Simulation summary

CsKPtH2 (space group R3m) by RS-DDH -> calculated smallest direct gap 4.394 eV
WZnO$_{4}$ (space group P2/c), -2.4% uniaxial strain parallel to [001] by evGW0@r²SCAN -> calculated smallest direct gap 4.974 eV
stannite-type ZnCu$_{2}$SiTe$_{4}$ by HSE06 hybrid DFT -> calculated smallest direct gap 1.165 eV; vs experiment: band gap 1.47 eV (tetragonal)
AtCl$_{3}$ (space group Cmc2$_{1}$), [100]–[001] shear strain: +3.6% by M05 -> calculated smallest direct gap 3.285 eV
beta-NaFeO2-type MgSiN$_{2}$, +1.2% uniaxial strain parallel to [100] by M05 -> calculated smallest direct gap 7.284 eV; vs experiment: MgSiN2 (Pna21): smallest direct gap 6.35 eV (film, optical transmittance)
Pb$_{3}$SnSeTe$_{3}$ (space group R3m) by HSE06 hybrid DFT -> calculated smallest direct gap 0.697 eV
wolframite-type NbScO$_{4}$ (space group P2/c), lattice fixed to that of InNbO$_{4}$ by mBJ -> calculated smallest direct gap 4.091 eV; vs experiment: unstrained NbScO4 (monoclinic wolframite-type, P2/c): band gap 4.8 eV (powder, UV-vis diffuse reflectance)
As$_{2}$Se$_{3}$ (space group P$\bar{3}$m1), ε$_{biax}$ = +0.8% in the (0001) plane by HSE06+D3 -> calculated smallest direct gap 1.005 eV, energy relative to the unstrained cell 1.179 meV/atom, mean in-plane stress, positive in tension 1.050 GPa; vs experiment: unstrained As2Se3 (phase not stated): smallest direct gap 2.2 eV (single crystal, optical absorption and photoconduction)